DFT results

AlScCu2O4 [#166], superlattice with 1/1 periodicity
functional: r2SCAN
mass density: 4.805 g/cm³
mean nearest-neighbor separation: 1.888 Å
cell parameter a: 3.031 Å
c-axis length: 34.27 Å
average distance from Al to its 6 nearest neighbors: 1.974 Å
average distance from Sc to its 6 nearest neighbors: 2.069 Å

RuCo3NbTa [#13], superlattice with 2/2 periodicity
functional: PBEsol
mass density: 11.80 g/cm³
mean nearest-neighbor separation: 2.507 Å
cell parameter a: 4.839 Å
b lattice parameter: 9.483 Å
c-axis length: 8.206 Å
angle between the a and c axes of the conventional cell: 124.4 deg

GeSeS [#115], superlattice with 2/2 periodicity
functional: r²SCAN+D3(BJ)
mass density: 4.266 g/cm³
mean nearest-neighbor separation: 2.307 Å
cell parameter a: 3.574 Å
c-axis length: 11.20 Å
average distance from S to its 2 nearest neighbors: 2.258 Å
average distance from Se to its 2 nearest neighbors: 2.356 Å
expt.: GeSeS (α): density 4 g/cm³

GaFe2 [#164]
functional: PBEsol
mass density: 8.470 g/cm³
mean nearest-neighbor separation: 2.444 Å
cell parameter a: 4.018 Å
c-axis length: 2.544 Å
average distance from Ga to its 14 nearest neighbors: 2.645 Å

NiPt4Fe3 [#139]
functional: PBEsol
mass density: 15.73 g/cm³
mean nearest-neighbor separation: 2.637 Å
cell parameter a: 3.804 Å
c-axis length: 14.69 Å
average distance from Pt to its 12 nearest neighbors: 2.659 Å

ordered ZnSi0.5Ge0.5PSb [#1], superlattice with 1/1 periodicity
functional: HSE06
mass density: 4.761 g/cm³
mean nearest-neighbor separation: 2.385 Å
cell parameter a: 5.774 Å
b lattice parameter: 5.781 Å
c-axis length: 6.867 Å
average distance from Si to its 4 nearest neighbors: 2.422 Å

PtIrCo2Zr8 [#89], superlattice with 1/1 periodicity
functional: r2SCAN
mass density: 8.822 g/cm³
mean nearest-neighbor separation: 2.761 Å
cell parameter a: 6.468 Å
c-axis length: 5.555 Å
average distance from Pt to its 10 nearest neighbors: 2.793 Å
average distance from Ir to its 10 nearest neighbors: 2.761 Å

Ti3Hf3Te4Se2 [#155], superlattice with 2/2 periodicity
functional: r2SCAN
mass density: 8.861 g/cm³
mean nearest-neighbor separation: 2.755 Å
cell parameter a: 6.310 Å
c-axis length: 43.94 Å
average distance from Hf to its 6 nearest neighbors: 2.833 Å
average distance from Ti to its 6 nearest neighbors: 2.748 Å

VTiN2 [#164], superlattice with 3/3 periodicity
functional: r2SCAN
mass density: 5.796 g/cm³
mean nearest-neighbor separation: 2.082 Å
cell parameter a: 2.955 Å
c-axis length: 14.42 Å
average distance from Ti to its 6 nearest neighbors: 2.104 Å
average distance from V to its 6 nearest neighbors: 2.069 Å

SnSi3 [I-42d]
functional: HSE06
mass density: 3.635 g/cm³
mean nearest-neighbor separation: 2.418 Å
cell parameter a: 5.717 Å
c-axis length: 11.35 Å
average distance from Sn to its 4 nearest neighbors: 2.586 Å

ZnHg2TeSe2 [Cmc21]
functional: r2SCAN
mass density: 7.163 g/cm³
mean nearest-neighbor separation: 2.559 Å
cell parameter a: 12.90 Å
b lattice parameter: 7.545 Å
c-axis length: 7.163 Å
average distance from Te to its 4 nearest neighbors: 2.734 Å

TiIrRhZn [F-43m]
functional: r2SCAN
mass density: 12.11 g/cm³
mean nearest-neighbor separation: 2.629 Å
cell parameter a: 6.072 Å
average distance from Ti to its 12 nearest neighbors: 2.765 Å

Rh2HfAs2 [#164]
functional: r2SCAN
mass density: 10.35 g/cm³
mean nearest-neighbor separation: 2.482 Å
cell parameter a: 4.030 Å
c-axis length: 6.093 Å
average distance from As to its 7 nearest neighbors: 2.571 Å

Cd2MgCaSrBaSb2As2 [#8], superlattice with 1/1 periodicity
functional: HSE06
mass density: 5.217 g/cm³
mean nearest-neighbor separation: 2.934 Å
cell parameter a: 18.25 Å
b lattice parameter: 4.478 Å
c-axis length: 7.070 Å
angle between the a and c axes of the conventional cell: 90.28 deg

PbSeS [#127], superlattice with 1/1 periodicity
functional: r2SCAN
mass density: 6.893 g/cm³
mean nearest-neighbor separation: 2.529 Å
cell parameter a: 6.323 Å
c-axis length: 7.670 Å
average distance between each Se atom and its closest neighbour: 2.374 Å
average distance between each S atom and its closest neighbour: 2.083 Å

NiAu2Li2 [#59], superlattice with 2/2 periodicity
functional: PBEsol
mass density: 10.99 g/cm³
mean nearest-neighbor separation: 2.564 Å
cell parameter a: 2.677 Å
b lattice parameter: 20.15 Å
c-axis length: 5.226 Å
average distance from Au to its 12 nearest neighbors: 2.752 Å

AlInB4 [Pmmm], 1 + 1 superlattice
functional: PBEsol
mass density: 5.115 g/cm³
mean nearest-neighbor separation: 2.014 Å
cell parameter a: 3.094 Å
b lattice parameter: 3.624 Å
c-axis length: 5.358 Å
average distance from Al to its 12 nearest neighbors: 2.528 Å

ordered Ba0.5Sr0.5Mg0.5Zn0.5Si [#6], superlattice with 2/2 periodicity
functional: r2SCAN
mass density: 3.978 g/cm³
mean nearest-neighbor separation: 2.889 Å
cell parameter a: 7.626 Å
b lattice parameter: 4.499 Å
c-axis length: 9.024 Å
angle between the a and c axes of the conventional cell: 90.07 deg

SnPb3Se4 [#25]
functional: r2SCAN
mass density: 7.511 g/cm³
mean nearest-neighbor separation: 2.941 Å
cell parameter a: 4.338 Å
b lattice parameter: 8.676 Å
c-axis length: 6.204 Å
average distance from Se to its 6 nearest neighbors: 3.082 Å

HfZrTeSe [Pm], 1 + 1 superlattice
functional: r2SCAN
mass density: 8.790 g/cm³
mean nearest-neighbor separation: 2.779 Å
cell parameter a: 6.801 Å
b lattice parameter: 3.652 Å
c-axis length: 7.246 Å
angle between the a and c axes of the conventional cell: 90.39 deg

PtSnZr2 [#12], superlattice with 4/4 periodicity
functional: PBEsol
mass density: 9.975 g/cm³
mean nearest-neighbor separation: 2.770 Å
cell parameter a: 10.54 Å
b lattice parameter: 3.768 Å
c-axis length: 16.65 Å
angle between the a and c axes of the conventional cell: 91.61 deg

EuAgAs [P63/mmc]
functional: PBEsol
mass density: 8.329 g/cm³
mean nearest-neighbor separation: 2.793 Å
cell parameter a: 4.466 Å
c-axis length: 7.728 Å
average distance from Ag to its 3 nearest neighbors: 2.578 Å
expt.: density 7.76 g/cm³ (Ni2In type, single crystal, X-ray density, X-ray diffraction), a = 4.516, c = 8.107 Å

KAgBr2 [P4/mmm], 1 + 1 superlattice
functional: PBEsol
mass density: 4.554 g/cm³
mean nearest-neighbor separation: 3.026 Å
cell parameter a: 4.299 Å
c-axis length: 6.053 Å
average distance from K to its 6 nearest neighbors: 3.035 Å
average distance from Ag to its 6 nearest neighbors: 3.035 Å

CdPd2W [#166]
functional: r2SCAN
mass density: 13.17 g/cm³
mean nearest-neighbor separation: 2.771 Å
cell parameter a: 2.847 Å
average distance from Cd to its 12 nearest neighbors: 2.868 Å

ZrCeSr2N4 [#10], superlattice with 1/1 periodicity
functional: HSE06
mass density: 6.146 g/cm³
mean nearest-neighbor separation: 2.395 Å
cell parameter a: 6.036 Å
b lattice parameter: 3.489 Å
c-axis length: 6.262 Å
angle between the a and c axes of the conventional cell: 108.6 deg

PdTeSe [P3m1], 3 + 3 superlattice
functional: r²SCAN+D3(BJ)
mass density: 7.892 g/cm³
mean nearest-neighbor separation: 2.616 Å
cell parameter a: 3.909 Å
c-axis length: 14.93 Å
average distance from Te to its 3 nearest neighbors: 2.667 Å
average distance from Se to its 3 nearest neighbors: 2.572 Å

VSiO2 [#166]
functional: r2SCAN
mass density: 4.779 g/cm³
mean nearest-neighbor separation: 1.844 Å
cell parameter a: 2.698 Å
c-axis length: 18.36 Å
average distance from Si to its 2 nearest neighbors: 1.788 Å

ordered Zr0.5Ti0.5GeO4 [#13], superlattice with 2/2 periodicity
functional: HSE06
mass density: 5.165 g/cm³
mean nearest-neighbor separation: 1.782 Å
cell parameter a: 5.519 Å
b lattice parameter: 9.212 Å
c-axis length: 5.600 Å
angle between the a and c axes of the conventional cell: 111.3 deg

ZnCdC2N4 [P-3m1], 3 + 3 superlattice
functional: r2SCAN
mass density: 4.481 g/cm³
mean nearest-neighbor separation: 1.492 Å
cell parameter a: 3.391 Å
c-axis length: 28.78 Å
average distance from Cd to its 6 nearest neighbors: 2.336 Å
average distance from Zn to its 6 nearest neighbors: 2.228 Å

inverse Heusler CoMn2Si [#216]
functional: PBEsol
mass density: 7.657 g/cm³
mean nearest-neighbor separation: 2.402 Å
cell parameter a: 5.548 Å
average distance from Si to its 8 nearest neighbors: 2.402 Å

AlRbAs [#12]
functional: HSE06
mass density: 3.707 g/cm³
mean nearest-neighbor separation: 2.779 Å
cell parameter a: 10.90 Å
b lattice parameter: 4.097 Å
c-axis length: 8.643 Å
angle between the a and c axes of the conventional cell: 119.6 deg

TaVMo2Mn2Ge2 [P-4m2], 2 + 2 superlattice
functional: PBEsol
mass density: 10.21 g/cm³
mean nearest-neighbor separation: 2.606 Å
cell parameter a: 4.279 Å
c-axis length: 12.06 Å
average distance from V to its 8 nearest neighbors: 2.589 Å
average distance from Ta to its 8 nearest neighbors: 2.646 Å